First-principles data

formula & symmetry & system & lab value & theory & remark & magnetic moment per atom [μ_B/atom] \\
\hline
tetragonal CoO$_{3}$Sc & P4mm & pressure: 3 GPa & - & WC & - & 0.4 \\
monoclinic Li$_{2}$NiO$_{4}$Zr & C2/m & -2.4% axial strain in the [010] direction & - & DFT-PBE & - & 0.2 \\
monoclinic CrCsP$_{2}$Se$_{7}$ & C2 & - & - & DFT-PBE & - & 0.3 \\
stannite Cu2MnSnS4 & I-42m & +1.5% biaxial strain in the (001) plane & unstrained Cu2MnSnS4 (I-42m): saturation moment per atom = 0.5875 μB (in a saturating field, 1.4 K, vibrating-sample magnetometry) & DFT-PBEsol & - & 0.6 \\
antiperovskite Mn3ZnC & Pm-3m & spins alternating (111) planes & Mn3ZnC (perovskite, Pm-3m): saturation moment per atom = 0.6 μB & DFT-PBE & - & 0.0 \\
Mn6Co2CN & P4/mmm & - & - & revPBE & - & 1.9 \\
monoclinic Co$_{3}$GeIrSi$_{3}$ & Pm & - & - & DFT-PBE & - & 0.1 \\
orthorhombic Co$_{2}$O$_{8}$WZr & Amm2 & - & - & DFT-PBE & not the ground state & 0.7 \\
tetragonal Fe$_{2}$PdTi & P4mm & - & - & DFT-PBE & - & 1.1 \\
trigonal Co$_{2}$CuHf & P3m1 & - & - & PW91 & - & 0.8 \\
RbKVF6 & P21 & - & - & PBE+U & - & 0.1 \\
CrMnSb2 & P-3m1 & - & - & DFT-PBE & - & 1.4 \\
monoclinic CrPtTe$_{4}$ & P2/m & pressure: 2 GPa & - & DFT (LDA) & - & 0.5 \\
CoPd & R-3m & - & CoPd (alloy, Fm-3m): saturation moment per atom = 1.165 μB (magnetic induction) & WC & - & 1.1 \\
trigonal Co$_{4}$FeNi & P3m1 & - & - & DFT-r2SCAN & - & 1.7 \\
tetragonal Ba$_{3}$Cr$_{2}$O$_{6}$ & I4/mmm & - & - & PBE+U & - & 0.5 \\
tetragonal Co$_{2}$GaSn & P4/mmm & - & - & DFT (LDA) & - & 0.4 \\
tetragonal MoTe$_{4}$Ti & P4/mmm & biaxial ε$_{∥}$ = -0.75%, (001) plane & - & DFT-HSE06 & - & 0.5 \\
rhombohedral Co$_{3}$FeGeSi$_{3}$ & R3 & - & - & DFT-PBE & - & 0.1 \\
trigonal AgAl$_{6}$Co$_{3}$Pt$_{2}$ & P-3m1 & - & - & DFT-PBEsol & - & 0.1 \\
orthorhombic NbO$_{4}$Ti & Pca2$_{1}$ & biaxial ε$_{∥}$ = -1.2%, (100) plane & - & DFT-PBE & - & 0.1 \\
hexagonal Hf$_{6}$Mo$_{4}$NiZr$_{3}$ & P6$_{3}$/mmc & - & - & DFT-PBE & - & 0.0 \\
orthorhombic Co$_{3}$Fe$_{2}$MnNi$_{6}$ & Pmm2 & at the lattice parameters of MnFe$_{2}$Pt$_{3}$Ni$_{6}$ & - & DFT-PBEsol & - & 1.5 \\
trigonal Ag$_{2}$Al$_{5}$Co & P-3m1 & - & - & MS2 & - & 0.1 \\
hexagonal Co$_{4}$GeIn & P-6m2 & - & - & DFT-r2SCAN & - & 1.0 \\
Fe3Si & Pm-3n & - & Fe3Si (D0_3 (AlFe3 type), Fm-3m): saturation moment per atom = 1.21 μB (6.5 K) & TPSS & - & 1.6 \\
Fe11Ni & P-6m2 & - & - & DFT-PBE & doubtful & 0.2 \\
hexagonal BrLiNV & P-6m2 & pressure: 2 GPa & - & DFT-r2SCAN & - & 0.2 \\
Mn2PtNi5 & Pmmm & +2% uniaxial strain along [100], other dimensions held & - & WC & - & 1.1 \\
tetragonal BrFe$_{2}$P & P4mm & ferromagnetic configuration & - & DFT (LDA) & - & 1.1 \\
EuSiCO & P3m1 & - & - & DFT-r2SCAN & - & 1.5 \\
trigonal Fe$_{5}$Gd$_{2}$Si$_{8}$ & P-3m1 & - & - & PBE+U & - & 1.0 \\